DFT results

CsLi2YF6 (Fm-3m) was studied in HSE06, where its cell volume per atom equals 11.9 Å3/atom.

Within r2SCAN+rVV10, NaLiBeI4 (I-4) is found to have a cell volume per atom of 33.9 Å3/atom.

In experiments on Bi4O7 (P-1), the volume is 15.47 Å³/atom (diffraction). orthorhombic Bi₄O₇ (Cmcm, orthorhombic) (spin polarization neglected) was studied in r2SCAN+rVV10, where its cell volume per atom equals 14.8 Å3/atom.

Within r2SCAN, trigonal MgAgLuS₃ (P3m1, trigonal) is found to have a cell volume per atom of 21.0 Å3/atom.

tetragonal MnLi₄OF₄ (I4/mmm, tetragonal) was studied in r2SCAN+U, where its cell volume per atom equals 9.0 Å3/atom.

Within r2SCAN+rVV10, tetragonal Ga₃PtBa (I4mm, tetragonal) is found to have a cell volume per atom of 21.5 Å3/atom.

When InBO3 (R-3c) is measured, the volume is 10.36 Å³/atom (296 K, diffraction). calcite-type InBO₃ was studied in B3LYP, where its cell volume per atom equals 10.8 Å3/atom.

Measurements on Cs3AsO4 (Pnma) find a volume of 23.30 Å³/atom (diffraction). Within r2SCAN, monoclinic Cs₃AsO₄ (Cm, monoclinic) is found to have a cell volume per atom of 24.0 Å3/atom.